DFT results

- CaMnSn (space group P4/nmm): WC (remark: not the ground state) net magnetization 1.20 μB/atom
- In2Al4NSb5 (space group P3m1, no. 156), at 3 GPa: DFT (PBEsol) relative volume change -5.132 %
- PtPdNi2Si4 (space group Pm, no. 6), +1% biaxial strain in the (100) plane: DFT (PBE) density of states within about 0.2 eV of the Fermi energy 0.286 states/eV per atom, strain-induced change in total energy 2.365 meV atom⁻¹, mean in-plane stress σ∥ (positive = tensile) 2.722 GPa
- Au3Cu4 (space group Imm2, no. 44), +2% biaxial strain in the (001) plane, other dimensions held: DFT (PBEsol) mean distance to the closest neighbouring atom 2.611 Å, shortest Cu–neighbor distance in the first coordination shell 2.488 Å, longest Cu bond length in the first coordination shell 2.909 Å
- CdCl2 (space group R-3m, no. 166), +3% biaxial strain in the (0001) plane: PBE+D3(BJ) strain-induced change in total energy 7.782 meV atom⁻¹, mean in-plane stress σ∥ (positive = tensile) 1.786 GPa
- NbPtS4 (space group C2/m), at 1 GPa: DFT-LDA average volume per atom 17.8 Å³/atom
- hcp Pd (space group P63/mmc), +2% biaxial strain in the (10-10) plane, other dimensions held: DFT (PBEsol) density of states within about 0.2 eV of the Fermi energy 2.377 states/eV per atom, strain-induced change in total energy 14.61 meV atom⁻¹, mean in-plane stress σ∥ (positive = tensile) 7.650 GPa
- WCrO6, 2D sheet: DFT (PBEsol) mean distance to the closest neighbouring atom 1.749 Å, vertical height h between the lowest and highest atoms 6.258 Å, lattice parameter along the a axis 3.621 Å, length of lattice vector b 3.649 Å, average distance from the Cr site to the atoms in its nearest-neighbour shell 1.557 Å
- ScGaAl2N4 (space group P4/mmm, no. 123): r2SCAN meta-GGA average volume per atom 9.4 Å³/atom
- In6GaP5As2 (space group I4mm, no. 107), +0.8% biaxial strain in the (001) plane: PET-OMat-S (machine-learned potential) average volume per atom 22.2 Å³/atom
- Ca3Cu2O4Cl2 (space group I4/mmm, no. 139), -0.5% biaxial strain in the (001) plane: DFT (PBE) (remark: doubtful) density of states within about 0.4 eV of the Fermi energy 0.144 states/eV per atom
- WMoSi2C4 (space group P3m1, no. 156), P3m1 order with 10% unlike pairs: SevenNet-l3i5 (machine-learned potential) E_rel (reference: P3m1 ordering, 20% unlike pairs) -13.31 meV atom⁻¹
- CsCl-type YMg: DFT (PBE) (remark: without LO-TO splitting) highest Γ-point phonon frequency 221 1/cm
- hexagonal diamond Si (space group P6_3/mmc, no. 194), +2.4% uniaxial strain along [0001], other dimensions held: DFT (PBEsol) (remark: without LO-TO splitting) highest Γ-point phonon frequency 496 1/cm; vs lab value: unstrained Si (4-layer polytype, P63/mmc): highest zone-centre phonon = 516 cm⁻¹ (powder, Raman at room temperature)
- thortveitite-type In2Ge2O7 (space group C2/m): HSE06@PBE theoretical bandgap energy 3.44 eV; vs lab value: band gap = 4.43 eV
- HfZr3Se8 (space group C2/m, no. 12): DFT (PBE) ΔEf -1.27 eV atom⁻¹
- CuSnSb2 (space group R3m): DFT-LDA ΔEf 0.13 eV atom⁻¹
- NaLiNb2O6 (space group R3, no. 146), +2% biaxial strain in the (11-20) plane: DFT (PBEsol) unit-cell parameter c 14.09 Å, crystal density 4.424 g/cm³, mean distance to the closest neighbouring atom 1.952 Å, shortest Nb–neighbor distance in the first coordination shell 1.871 Å, longest Nb bond length in the first coordination shell 2.193 Å, lattice strain Δd/d0 of the (11-20) planes -1.101 %
- YSc2In2N5 (space group Amm2, no. 38): DFT (PBE) (remark: doubtful: it includes the strain energy of another functional's geometry) ΔEf -0.91 eV atom⁻¹
- Si3Ge5 (space group Pmm2, no. 25), -0.75% biaxial strain in the (100) plane: GFN1-xTB (tight binding) (remark: without LO-TO splitting) highest Γ-point phonon frequency 415 1/cm
- MgGe2WO5 (space group P3m1, no. 156): rVV10 ΔEf -1.49 eV atom⁻¹
- BiAlSe3 (space group R3c, no. 161): DFT (PBEsol) average volume per atom 24.5 Å³/atom
- TiTaS2Te2, 2D sheet, -2% biaxial strain in its plane: DFT (PBE) E_vac − EF 4.49 eV
- Li4GeSiSe6 (space group Cm, no. 8), on the lattice of Li4GeSiS6: r2SCAN+rVV10 theoretical minimum vertical band gap 2.161 eV
- Au4PbSnP4 (space group Amm2, no. 38): r2SCAN meta-GGA density of states at the Fermi level 0.319 states/eV per atom
- 2H-WSe2 (space group P63/mmc): DFT-LDA C33 73.04 GPa, C44 25.67 GPa, Poisson's ratio νH in the Hill approximation 0.201; vs lab value: WSe2 (2H, P63/mmc): C33 = 52.1 GPa (few layers, 300 K, Raman spectroscopy with linear chain analysis), C44 = 18.6 GPa (few layers, 300 K, Raman spectroscopy with linear chain analysis)
- MoWO6 (space group P4mm, no. 99), +1.2% biaxial strain in the (110) plane: DFT (PBEsol) (remark: doubtful: the cells may differ in a second way, such as a distortion that only some of them made, so their differences needn't come from the stated change) mean distance to the closest neighbouring atom 1.815 Å, longest Mo bond length in the first coordination shell 1.931 Å
- Fe13Sn3 (space group Pm-3m, no. 221), at 10 GPa: MACE-MPA-0 (machine-learned potential) average volume per atom 12.6 Å³/atom
- TiNbC2 (space group R-3m): r2SCAN+rVV10 density of states within about 0.2 eV of the Fermi energy 0.296 states/eV per atom, ⟨vF⟩ 6.590 10⁵ m/s
- InGa2AlO6 (space group R3, no. 146): MACE-MPA-0+D3(BJ) (machine-learned potential) arithmetic mean of the Voigt and Reuss shear moduli 88.50 GPa, Young's modulus (Voigt–Reuss–Hill average) 230.3 GPa, C11 351.2 GPa, C12 162.6 GPa, C13 112.2 GPa, C33 283.6 GPa
- GeTaVS6, sheet: SCAN theoretical minimum vertical band gap 0.401 eV
- Mg8SSe4Te3 (space group P3m1): DFT-LDA directional harmonic mean hole mass ⟨1/mh*⟩⁻¹ 0.525 m0